DFT results

When SnO2 (P42/mnm) is measured, the electron affinity is 4.8 eV. Calculations on the (10-10) surface of SnO2 (P3121) (10.6 Å film) with r2SCAN yield an EA of 6.29 eV.
With PBE, we obtain for HfZr₂SnO₈ (P4̄2m, tetragonal) (remark: doubtful: the cell and its end members may not have kept one structure) an enthalpy of mixing ΔH_mix from the P4̄2m end members HfZr₃O₈ and HfSn₃O₈ of -9.888 meV/atom.
Calculations on the (010) surface of MgIn2Sb (Cm) (10.3 Å film) with PBEsol yield a specific surface energy of 0.48 J m-2.
With PBEsol, we obtain for a (112̄0)-oriented surface of CoZnAsBr (R3m, rhombohedral) (7.0 Å film) (remark: doubtful) a N(E) within ~0.2 eV of E_F of 0.469 states/eV per atom.
Calculations on a (112̄0)-oriented surface of γ-molybdenum monocarbide (P6̄m2, hexagonal) (8.7 Å film) with PET-OMat-S (machine-learned potential) yield a specific surface energy of 3.46 J m-2.
Calculations on wurtzite GaSb (P63mc) with PBE yield a volume per atom of 29.9 Å³ per atom.
With LDA, we obtain for a slab cut parallel to the (101̄0) plane of CsY (about 8 Å thick, with K for the outermost Cs) a work function of 2.52 eV.
With PBE0+D3(BJ), we obtain for the (11-20) surface of HgZnO2 (P3m1) (5.1 Å film) an EA of 3.88 eV.
Calculations on a (010)-oriented surface of In₂Ga₂P₃Bi (Cm, monoclinic) (4.1 Å film) with PBEsol yield an EA of 3.63 eV.
With TPSS, we obtain for a neutral Hf_Si center (next to 6 Hf and 2 Si) in C49 hafnium disilicide (30-atom cell) a N(E) within ~0.4 eV of E_F of 0.273 states/eV per atom.
Calculations on Ge₃Si₂C (Imm2, orthorhombic) with LDA yield a N(E) within ~0.4 eV of E_F of 0.071 states/eV per atom.
With PBEsol, we obtain for a Ga_Al center in RuCuAl (F4̄3m, cubic) (1 in 8) a calculated E_gap (HOMO-LUMO) of 0.000 eV.
Calculations on Nb₄P₄SeS₃ (C2, monoclinic) with PBEsol yield an enthalpy of mixing ΔH_mix from the Immm end members NbPSe and NbPS of 7.781 meV/atom.
With SCAN, we obtain for Mg₂ZnIn (Imm2, orthorhombic) (remark: doubtful: it includes the strain energy of another functional's geometry) an enthalpy of mixing ΔH_mix from the P6̄m2 end members MgIn and MgZn of 8.246 meV/atom.
When bulk In3PAs2 (alloy, F-43m) is measured, the band gap is 0.7 eV (0 K, transmission edge and photoluminescence). With PBE+D3(BJ), we obtain for a (112̄0)-oriented surface of In₃PAs₂ (P3m1, trigonal) (8.6 Å film) a calculated minimum vertical band gap of 1.005 eV.
With LDA, we obtain for the (10-10) surface of HfZr2N3 (P-3m1) (11.2 Å film) a N(E) within ~0.2 eV of E_F of 0.382 states/eV per atom.
When BN (hexagonal (layered), P63/mmc) is measured, the smallest direct gap is 6.42 eV (film, 300 K, photocurrent excitation spectroscopy). Calculations on a sheet of BN (P-6m2) (3 layers) with HSE06@PBE yield a calculated minimum vertical band gap of 5.960 eV.
With PBE, we obtain for the (0001) surface of Ru3Ga (P63/mmc) (8.6 Å film) a work function of 4.69 eV.
With PBEsol, we obtain for a (0001) film of SrCd2P2 (about 15 Å thick (on the ordered crystal's own axes), with Mg for the outermost Cd) a calculated minimum vertical band gap of 1.017 eV.
With PBE+D3(BJ), we obtain for WMoO₄ (Cm, monoclinic) a mean spacing of neighbouring layers of 4.994 Å.
With r2SCAN, we obtain for Ag2LiZn (P4/mmm) (remark: doubtful) a N(E) within ~0.4 eV of E_F of 0.305 states/eV per atom and an enthalpy of mixing ΔH_mix from the Pm3̄m end members AgZn and AgLi of -43.00 meV/atom.
Calculations on a (111)-oriented surface of CaF2-type nickel disilicide (9.3 Å film) with r2SCAN yield a specific surface energy of 1.13 J m-2.
With PBEsol, we obtain for V substituting for Zr in HfZr2TiO8 (C222) (16.7% V) an a of 5.530 Å, a length of lattice vector b of 10.29 Å, a c of 5.535 Å, a mean dopant–neighbour distance over the 6 closest atoms of 1.959 Å and a relative change in volume per atom of -2.002 %.
Experiment gives bulk TiSi (Pnma) a band gap of 0 eV (metallic, no gap). Calculations on the (100) surface of TiSi (Cmmm) (14.5 Å film) with PBEsol yield a calculated bandgap energy of 0.00 eV.
With RPBE, we obtain for a (010)-oriented surface of PbZnS₂ (Cm, monoclinic) (5.7 Å film) (remark: doubtful: the cells may differ in a second way, such as a distortion that only some of them made, so their differences needn't come from the stated change) an EA of 4.14 eV.
Calculations on Ge₅Si₇ (P3m1, trigonal) with GFN1-xTB (tight binding) yield a polycrystalline shear modulus in the Voigt-Reuss-Hill approximation of 39.25 GPa, an isotropic Young's modulus in the Voigt–Reuss–Hill (VRH) scheme of 100.8 GPa, a C11 of 138.1 GPa, a C12 of 53.43 GPa and a C13 of 40.66 GPa.
Calculations on a (112̄0)-oriented surface of CdHgTe₂ (P3m1, trigonal) (4.7 Å film) with PW91 (remark: doubtful: it includes the strain energy of another functional's geometry) yield a specific surface energy of 0.11 J m-2.
With PBEsol, we obtain for a (001)-oriented surface of monoclinic lanthanum orthotantalate (11.5 Å film) an EA of 1.79 eV.
With PBEsol, we obtain for a (100)-oriented surface of D022 titanium trialuminide (3.8 Å film) a N(E) within ~0.2 eV of E_F of 1.063 states/eV per atom.
With PW91, we obtain for GdLi (Pm3̄m, cubic) a net magnetization of 4.14 μB/atom.
With revTPSS, we obtain for a (110)-oriented surface of chalcopyrite CuBS₂ (3.5 Å film) (remark: doubtful: it includes the strain energy of another functional's geometry) a specific surface energy of 0.15 J m-2.
With PBE+D3(BJ), we obtain for a Cd_In center (site 5 of 6) in In₆Te₃Se₂S (P3m1, trigonal) (5.56% Cd) a calculated E_gap (HOMO-LUMO) of 0.000 eV.